Compound & Space group & Functional & Volume [Å³ per atom] & lab value \\
\hline
lead monoxide & P6_3mc & r²SCAN+rVV10 & 20.9 & PbO (P4/nmm): volume = 19.84 Å³/atom (diffraction) \\
cadmium zinc sulfide CdZnS2 & P-4m2 & DFT-r2SCAN & 22.3 & - \\